[LDA] La3RuPt2In3 (P-62m, No. 189): shear modulus = 29 GPa, Young's modulus = 80 GPa
[HSE06] Mg6TiO8 (C2/m): volume = 9.9 Å³/atom
[HSE06] B2CS (Pmc2_1, No. 26): theoretical band gap = 1.84 eV
[r²SCAN] TiNb3C4 (Cmmm): volume = 11.0 Å³/atom
[r²SCAN] beryllium silicon nitride (Pca2_1, No. 29): bulk modulus = 237 GPa
[r²SCAN] Cu5Zn8 (I-43m): bulk modulus = 126 GPa; vs measured: bulk modulus 121 GPa (synchrotron powder XRD in a diamond anvil cell to 50 GPa)
[G0W0 from r2SCAN, with the vacuum from r2SCAN] Hf5O9S(1 0 0) (P2_1/c, No. 14): ionisation energy by G0W0 = 7.94 eV, electron affinity by G0W0 = 4.33 eV
[r²SCAN] Zr6GeSb(1 0 0) (P-4, No. 81): work function = 3.50 eV
[r2SCAN+rVV10] Pr2Os3(0 0 1) (Immm, No. 71): work function = 1.92 eV
[r2SCANh] Cd7TlP16 (P1): theoretical band gap = 1.17 eV
[r²SCAN] LaYAl2O6 (Pbcm): bulk modulus = 200 GPa
[r2SCAN+rVV10] Pd4Pt2Au3Bi (P4mm, No. 99): bulk modulus = 178 GPa
[r²SCAN] magnesium arsenate(1 1 0) (P2_1/c, No. 14): surface energy = 0.69 J/m2
[r²SCAN] 27H-silicon carbide, neutral silicon vacancy (VSi), Si-rich: defect formation energy = 4.98 eV
[r²SCAN] CuScHf2N4(01-13) (P-3m1, No. 164): surface energy = 1.58 J/m2
[r²SCAN] CaRe8Ru47 (P-6m2, No. 187): energy of formation = 0.00 eV/atom
[r²SCAN] AgHgVO4 (Pnma, No. 62): energy of formation = -1.41 eV/atom
[r²SCAN] LiBiS2 (Fdd2, No. 43): net moment = 0.00 μB/atom
[r²SCAN] Cr3Se4(3 1 1) (Fd-3m, No. 227): surface energy = 0.73 J/m2
[r2SCAN+rVV10] Ag4W9S18I4 (C2, No. 5): energy of formation = -0.72 eV/atom
[r²SCAN] HfFeSi2 (Pbam): largest atomic moment = 1.52 μB, magnetisation = 0.00 T, size of the spin polarisation at Fermi level = 0.00 %, lead of parallel spins over the best other order = -15 meV per magnetic atom
[r²SCAN] Cu6GeMoS8(1 1 1) (F-43m, No. 216) (remark: may be polar): surface energy = 0.54 J/m2
[r²SCAN] SrNi4Sb2 (I4/mcm, No. 140): net moment = 0.00 μB/atom
[r2SCAN+rVV10] AgMg3Pd(PO4)3 (C2/c), (010) surface: surface energy = 0.97 J/m2
[r²SCAN] Zr3PS4 (R-3m): shear modulus = 22 GPa, Young's modulus = 54 GPa
[r²SCAN] RhPtSi2 (P21/m): bulk modulus = 205 GPa
[r2SCAN+rVV10] Sr2Y3O3N2 (I4/mmm, No. 139): volume = 15.2 Å³/atom
[r2SCAN+rVV10] LaDyO2Cl2(0 0 1) (Pmma, No. 51) (remark: 4f levels left out): ionization energy = 7.59 eV
[HSE06] CuZnGa2Si3BN8 (Pc, No. 7): theoretical band gap = 3.57 eV
[r2SCAN+rVV10] sodium magnesium hydride (P6_3/mmc, No. 194): energy of formation = -0.23 eV/atom; vs measured: NaMgH3 (Pnma): formation enthalpy -145 kJ/mol (from hydrogen's equilibrium pressures)
[r²SCAN] TlAgCd2Se2S2(1 1 0) (Fmm2, No. 42): surface energy = 0.44 J/m2
[r2SCAN+rVV10] RbPrSe4 (P4/nbm, No. 125): bulk modulus = 37 GPa